Simulation summary

| formula | symmetry | case | experiment | method | result |
|---|---|---|---|---|---|
| Al4NiAg2Co | Pmmm | - | - | PBEsol | K_0 136 GPa |
| LaCuSi | P63/mmc | - | - | HSE06 | electronic density of states near the Fermi level (within about 0.4 eV) 0.308 states/eV per atom |
| Pt5IrWMo | Amm2 | m/n superlattice, m = 1, n = 1 | - | PET-OMat-S (machine-learned potential) | Debye characteristic temperature from elastic data 301.6 K |
| MoAl5 | P6322 | - | - | PBEsol | E_f -0.24 eV atom⁻¹ |
| ordered CoSi0.5Ge0.5 | Pm | m/n superlattice, m = 4, n = 4 | - | PET-OMat-S (machine-learned potential) | cell volume per atom 12.6 Å³/atom |
| MgCaSbI | - | 2D form | - | rVV10 | E_f -1.15 eV atom⁻¹ |
| Y2GaSn2 | Immm | - | - | r²SCAN | E_f -0.68 eV atom⁻¹ |
| MgSrBa2Se4 | P2/m | - | - | HSE12 | computed energy gap 3.00 eV |
| GeSe2 (germanium(IV) selenide) | I-42d | - | - | G0W0+BSE | median of the energy distribution of optical transitions 5.407 eV |
| GeScBiS2Te2 | Imm2 | 1 + 1 superlattice | - | r²SCAN | E_f -0.65 eV atom⁻¹ |
| Mn2FeIr2CoAlGa | Pmm2 | 1 + 1 superlattice | - | PBEsol | cell volume per atom 12.4 Å³/atom |
| Ti3Al (trititanium aluminide) | P63/mmc | - | formation enthalpy = -100 kJ/mol | PBEsol | E_f -0.29 eV atom⁻¹ |
| GaVO4 (gallium orthovanadate) | P2/c | - | - | r²SCAN | cell volume per atom 9.7 Å³/atom |
| ordered In0.5Ga0.5P | P3m1 | m/n superlattice, m = 3, n = 3 | - | GFN1-xTB (tight binding) | cell volume per atom 24.2 Å³/atom |
| Mg2RuCu | P4/mmm | - | - | rev-vdW-DF2 | electronic density of states near the Fermi level (within about 0.4 eV) 0.484 states/eV per atom |
| PbSnSb2O4ICl | Cm | m/n superlattice, m = 2, n = 2 | - | LDA | effective mass of electrons 0.38 m0 |